Simulation summary

SrAl2O4 (Pnma), at 5 GPa | r2SCAN | static εr: 11.4
trigonal cesium sodium zinc antimonide (CsNaZn2Sb2) (P-3m1) | r2SCAN | E_f: -0.47 eV atom⁻¹
tetragonal rubidium vanadium fluoride (Rb2VF4) (I4/mmm), +1% biaxial strain in the (001) plane, other dimensions held | r2SCAN+D3(BJ) | largest atomic spin magnetic moment: 2.413 Bohr magnetons | strain-induced change in total energy: 1.438 meV atom⁻¹ | direction-averaged in-plane stress σip (positive for tension): 1.330 GPa
trigonal strontium lead copper antimonide (SrPbCu2Sb2) (P-3m1) | r2SCAN | mean density of states in a window of roughly ±0.2 eV centred on EF: 0.151 states/eV per atom
cubic Mn-Fe compound MnFe7 (Fm-3m) | r2SCAN | lowest zone-center optical phonon frequency (negative if imaginary): 113.1 cm⁻¹
tetragonal cadmium antimonide (CdSb2) (I4122) | HSE06 | theoretical direct gap Eg,dir: 0.754 eV
monoclinic cesium tin hydride (CsSnH) (P21/m) | HISS+SOC | theoretical bandgap energy: 1.09 eV
CrB-type NiB, +2.25% shear strain between [100] and [010] | PBEsol | lowest zone-center optical phonon frequency (negative if imaginary): 207.9 cm⁻¹
rhombohedral Pb3SnSe3Te (R3m), -3% biaxial strain in the (0001) plane, other dimensions held | r2SCAN (remark: doubtful: differences from other cells or methods may come from unequal k-meshes, smearings or other settings) | lowest zone-center optical phonon frequency (negative if imaginary): 40.42 cm⁻¹
orthorhombic rubidium lithium bismuth antimonide (Rb4Li2BiSb) (Amm2), -1.5% uniaxial strain along [001] | evGW0@PBEsol | theoretical direct gap Eg,dir: 1.388 eV
vacancy-ordered double perovskite Cs2ZrBr6 (Fm-3m) | PET-OMat-S+D3(BJ) (machine-learned potential) | atomic volume: 35.9 Å³/atom
tetragonal Eu-Zn-In compound EuZn3In (I4mm) | PBEsol+SOC | net spin moment: 1.38 μB per atom
aluminum nitride (AlN), -2% uniaxial strain along [0001] | r2SCAN | atomic volume: 10.3 Å³/atom [lab value: unstrained AlN (P63mc): volume = 10.43 Å³/atom (diffraction)]
Ta3GaC2 (P63/mmc) | PET-OMAD-S (machine-learned potential) | atomic volume: 13.0 Å³/atom
MgInGa4O8 (F-43m) | HSE06 | lowest zone-center optical phonon frequency (negative if imaginary): 130.9 cm⁻¹
monoclinic Ga2Al2Te5S (Cm) | MACE-MPA-0+D3(BJ) (machine-learned potential) | bulk modulus K: 32 GPa